C6H6ClN (P21/c): calculated and measured properties

Volume
- calculated, r2SCAN+rVV10: 10.16 Å³/atom
- expt.: 10.88 Å³/atom (200 K, diffraction)